Simulation summary

compound  symmetry  case  method  result  experiment
NiOsO₄  No. 109  -  r²SCAN+U  ρ 8.30 g/cc; energy above the convex hull of competing phases 20 meV per atom; electronic density of states at the Fermi level N(EF) 0.19 per eV per atom  -
PdPtZn₂  No. 123  -  DFT (r2SCAN)  E_form -0.62 eV atom⁻¹  -
Nb3V2Te4  C2/m  double counting: fixed, bands: pbesol, kelvin: 600  PBEsol+DMFT at 600 K with a fixed double counting, paramagnetic  DMFT gap in the paramagnetic phase 0.0 eV; m*/m_DFT from DMFT 1.46; DMFT Sommerfeld coefficient Cel/T per formula unit 25.7 mJ/(mol K²); largest persistent on-site moment along one axis in the paramagnetic DMFT solution 0.70 Bohr magnetons; maximum DMFT instantaneous local moment √⟨m_z²⟩ 2.07 Bohr magnetons  -
Hf₂WO₇  No. 14  -  r²SCAN+rVV10  V/N 11.8 Å^3/atom  -
tungsten pentoxide  No. 10  -  r²SCAN+U  largest atom-resolved magnetic moment 0.66 Bohr magnetons; magnetization 0.00 T; unsigned degree of spin polarisation at EF 0.00 %; FM stabilisation energy against the most favourable competing order -11 meV per magnetic atom  -
Cr₃GeC  No. 63  -  DFT-PBEsol  magnetization M 0.00 μB per atom  -
calcium pyroantimonate  No. 4  -  DFT (r2SCAN)  magnetization M 0.00 μB per atom  -
Ag₃As₂  No. 57  -  r²SCAN+rVV10  magnetization M 0.00 μB per atom  -
Ba₃HfO₅  No. 38  -  DFT (r2SCAN)  magnetization M 0.00 μB per atom  -
BeV₃N₄  No. 186  -  DFT (r2SCAN)  shear modulus G 206 GPa; Young's modulus (Y) 505 GPa  -
Sc₂MoO₆  No. 61  -  DFT (r2SCAN)  magnetization M 0.00 μB per atom  -
Li4Mn3Ga2Te9  C2  (100) surface  DFT (r2SCAN)  E_surf 0.31 J/m^2  -
iron(III) fluoride  No. 136  -  a test of r²SCAN+U's magnetic order (no splitting calculated)  average altermagnetic splitting ⟨ΔE⟩ from HSE06 0.000 eV  -
Ca5Al6O14  Cmc21  -  hybrid DFT (HSE06)  theoretical bandgap energy 5.99 eV  -
lithium niobate-type magnesium metagermanate  -  -  hybrid DFT (HSE06)  theoretical bandgap energy 4.64 eV  MgGeO3 (Pbca): optical gap 5.68 eV (polycrystal, 295 K, diffuse reflectance)
MgCoC  P3m1  -  DFT (r2SCAN)  ρ 3.88 g/cc; energy above the convex hull of competing phases 77 meV per atom; crystal binding energy relative to isolated atoms 4.61 eV atom⁻¹; electronic density of states at the Fermi level N(EF) 0.42 per eV per atom  -